First-principles data

TiS2 (space group R-3m), 2 GPa; rev-vdW-DF2; volume 19.5 Å³/atom; vs expt.: TiS2 (C2/m) at ambient pressure: volume = 39.12 Å³/atom (diffraction)
AlGaTe3 (space group Pmm2); r2SCAN; volume 32.6 Å³/atom
NiLi6 (space group R-3m); PET-OMat-S (machine-learned potential); volume 15.8 Å³/atom
InAl5SbAs5 (space group P3m1), 1 GPa; r2SCAN; volume 24.4 Å³/atom